First-principles data

r2SCAN run on Cd4ScAlO7 (space group P63/mmc), on the lattice of Zn4ScAlO7 finished: me* = 0.31 mₑ
PBEsol run on Sc3Au2Zn2Ge2 (space group Cm) finished: minimum optical phonon frequency ω_min at the Γ point (imaginary modes negative) = 37.13 1/cm
r2SCAN run on RuCu5Al (space group R3m) finished: crystal density = 8.572 g/cm3, average nearest-neighbour interatomic distance = 2.548 Å, lattice parameter a = 2.621 Å, c-axis length = 43.55 Å, average Ru-site bond length (12 nearest neighbors) = 2.628 Å
HSE06 run on KYSe2 (space group R-3m) finished: calculated smallest direct gap = 3.682 eV
HSE06+D3(BJ) run on C2ZnN2Se2 (space group P21/c) finished: E_form = 0.28 eV per atom
PET-MAD-S 1.6+D3(BJ) (machine-learned potential) run on CuBGe4N4 (space group P-43m) finished: minimum optical phonon frequency ω_min at the Γ point (imaginary modes negative) = -77.40 1/cm
r2SCAN run on Ca2CrO3Br (space group P4/nmm) (remark: not the ground state; doubtful: it includes the strain energy of another functional's geometry) finished: E_form = -2.76 eV per atom
rVV10 run on PtAu4Cu3 (space group Pmmm) (remark: doubtful: it includes the strain energy of another functional's geometry) finished: E_form = 0.01 eV per atom
PBEsol run on MgAu2SnSe4 (space group I-4) finished: average volume per atom = 26.6 Å3/atom
HSE06 run on uranium diarsenide (space group Pnma) (remark: doubtful: it includes the strain energy of another functional's geometry) finished: E_form = -1.05 eV per atom; vs expt.: UAs2 (P4/nmm): formation enthalpy = -251 kJ/mol, or -0.8671 eV/atom (298 K)
r2SCAN run on cubic yttrium oxide finished: calculated VBM–CBM gap = 4.67 eV; vs expt.: band gap = 5.5 eV (bixbyite)
r2SCAN run on MnFeCo2Ni4 (space group Pmm2) finished: density of electronic states g(E) within roughly 0.2 eV on either side of the Fermi level = 0.640 states/eV per atom, spin polarization ratio near the Fermi energy = -55.15 %, maximum site-projected spin moment = 3.594 Bohr magnetons
r2SCAN run on RuCuZn2 (space group P4/mmm) finished: lattice parameter a = 3.962 Å, c-axis length = 3.302 Å, crystal density = 9.463 g/cm3, average nearest-neighbour interatomic distance = 2.579 Å, minimum Ru–neighbor distance d_min = 2.579 Å
HSE06 run on ordered MnAl0.5Ga0.5Ge (space group Imma), spins alternating (110) planes (remark: doubtful: it includes the strain energy of another functional's geometry) finished: energy relative to the FM-initialized state = -71.22 meV per Mn atom
HSE06 run on Mg2Be4Se3Te3 (space group P3m1) finished: calculated VBM–CBM gap = 1.95 eV
PBEsol run on Mn2Li5Ga (space group Pbam) (remark: doubtful: the cells may differ in a second way, such as a distortion that only some of them made, so their differences needn't come from the stated change) finished: density of electronic states g(E) within roughly 0.4 eV on either side of the Fermi level = 0.615 states/eV per atom, maximum site-projected spin moment = 3.517 Bohr magnetons
PBEsol run on W3CrB4 (space group Imm2), +0.75% uniaxial strain along [100] finished: density of electronic states g(E) within roughly 0.2 eV on either side of the Fermi level = 0.446 states/eV per atom, E(ε) − E(0) = 0.730 meV per atom, uniaxial stress (tension positive) = 3.305 GPa
AM05 run on Na2ScCrSe4 (space group P2/m), spins up-up-down finished: maximum site-projected spin moment = 2.976 Bohr magnetons, E − E(FM start) = 13.54 meV per Cr atom
r2SCAN+rVV10 run on Pd4InSn2Sb (space group I4/mmm) (remark: doubtful) finished: density of electronic states g(E) within roughly 0.2 eV on either side of the Fermi level = 0.544 states/eV per atom
TM run on Y4Ge3 (space group I-43d), at 1.5 GPa finished: average volume per atom = 23.7 Å3/atom
r2SCAN run on VPd4Au3 (space group Fmmm), -3% biaxial strain in the (001) plane, other dimensions held finished: magnetization M = 0.00 μ_B/atom
LDA run on InB2 (space group P6/mmm) finished: average volume per atom = 11.2 Å3/atom
PBEsol run on Ta4Cr2C3 (space group P3m1) finished: second-order elastic constant C44 = 113.3 GPa, Voigt-Reuss-Hill Poisson ratio ν_VRH = 0.271, longitudinal sound speed in the polycrystalline material = 5.900 km/s, transverse acoustic velocity vT in polycrystalline form = 3.309 km/s, elastic-constant Debye temperature TD = 475.0 K
HSE06 run on ordered Mg0.25Cd0.25Hg0.5Se (space group Pmm2) finished: calculated VBM–CBM gap = 1.06 eV
r2SCANh run on RbFeF6 (space group R-3m), spins parallel finished: calculated VBM–CBM gap = 3.09 eV
r2SCAN+SOC run on Y4Ir7Pb6 (space group Im-3m), on the lattice of Y4Ir7Ge6 finished: density of electronic states g(E) within roughly 0.4 eV on either side of the Fermi level = 0.329 states/eV per atom
PBEsol run on Ta4ReS10 (space group Cm) finished: density of electronic states g(E) within roughly 0.4 eV on either side of the Fermi level = 0.400 states/eV per atom
r2SCAN+D3(BJ) run on InAl5P6 (space group C222) (remark: doubtful) finished: me* = 0.34 mₑ
LDA run on fcc Fe (space group Fm-3m), -1% uniaxial strain along [110] finished: magnetization M = 2.37 μ_B/atom; vs expt.: Fe (fcc, Fm-3m): saturation moment per atom = 2.5 μB (film, metastable fcc, epitaxial, high-spin, lattice constant 3.65 A)
r2SCAN run on BaVF6 (space group R-3m) finished: E_form = -3.64 eV per atom
rVV10+SOC run on SeO4 (space group C2/c) (remark: not the ground state) finished: magnetization M = 0.40 μ_B/atom
r2SCAN+rVV10 run on NiPtO4 (space group P-3m1), -3% uniaxial strain along [0001] finished: lattice parameter a = 2.971 Å, c-axis length = 24.39 Å, crystal density = 8.491 g/cm3, average nearest-neighbour interatomic distance = 1.958 Å, minimum first-shell distance around Pt = 1.999 Å, first-shell Pt bond distance (max.) = 2.000 Å